Q: What does hybrid DFT (HSE06) give for monoclinic Ba₂LaTaO₆ [#14]?
A: The total magnetic moment per atom is 0.00 μ_B/atom.

Q: What does DFT (r2SCAN) give for monoclinic CuHgBeAlTe₄ [#7]?
A: The theoretical density is 6.06 g cm⁻³, the energy above the convex hull of competing phases is 13 meV per atom and the cohesive energy per atom is 2.97 eV/atom.

Task: estimate the hybrid DFT (HSE06) result for spinel CdAl₂O₄.
Answer: calculated band-gap energy 4.50 eV

Task: estimate the DFT (r2SCAN) result for Ti3B4C2 [R-3m].
Answer: formation energy -0.69 eV/atom

Task: estimate the hybrid DFT (HSE06) result for orthorhombic CsLaNb₂O₇ [#26].
Answer: total magnetic moment per atom 0.00 μ_B/atom

Q: What does r2SCAN+rVV10 give for orthorhombic CsMgH₃?
A: The theoretical density is 3.15 g cm⁻³, the energy above the convex hull of competing phases is -4 meV per atom and the cohesive energy per atom is 2.28 eV/atom.

Q: What does hybrid DFT (HSE06) give for PbS [Pnma]?
A: The calculated band-gap energy is 1.69 eV.
Experiment gives PbS (Fm-3m) a band gap of 0.41 eV (direct).

Q: What does r2SCAN+rVV10 give for rhombohedral PdW₄Mo₃S₁₄ [#146]?
A: The shear modulus of elasticity is 34 GPa and the Young's modulus E is 88 GPa.

Q: What does DFT (r2SCAN) give for CoAu3Sb8 [R-3]?
A: The V/N is 23.8 A^3/atom.

Q: What does DFT (r2SCAN) give for CdZnGe2As4 [I-4]?
A: The theoretical density is 5.41 g cm⁻³, the energy above the convex hull of competing phases is 10 meV per atom and the cohesive energy per atom is 2.90 eV/atom.

Task: estimate the DFT (r2SCAN) result for orthorhombic MgGaAlON₂ [#36].
Answer: total magnetic moment per atom 0.00 μ_B/atom

Task: estimate the r2SCAN+rVV10, with faces that a learned potential relaxed and DFT didn't result for trigonal Zr₇Se₁₂S₂ [#147].
Answer: 5 nm particle formation energy from slabs optimized with a machine learning potential rather than DFT -1.449 eV/atom

Task: estimate the r2SCAN+rVV10 result for orthorhombic Rb₄LiSc₂CuP₄ [#23].
Answer: formation energy -0.82 eV/atom

Task: estimate the the study of a defect (r2SCAN+rVV10, against HSE06's band edges) result for interstitial H in CuHgBeGaTe4 [I-4].
Answer: mid-gap defect formation energy in the most favourable chemical-potential limit 1.91 eV

Task: estimate the DFT (r2SCAN) result for cubic Li₄SrCu₃F₁₂ [#204].
Answer: formation energy -2.75 eV/atom

Task: estimate the hybrid DFT (HSE06) result for SnGe7 [P-43m].
Answer: calculated smallest direct gap 0.12 eV, calculated E_gap with SO coupling 0.00 eV, theoretical density 5.34 g cm⁻³ and energy above the convex hull of competing phases 35 meV per atom
Measurements on SnGe7 (alloy, Fd-3m) find a band gap of 0.49 eV (film, 4 K, photoluminescence peak) and a band gap of 0.46 eV (film, 295 K, photoluminescence peak).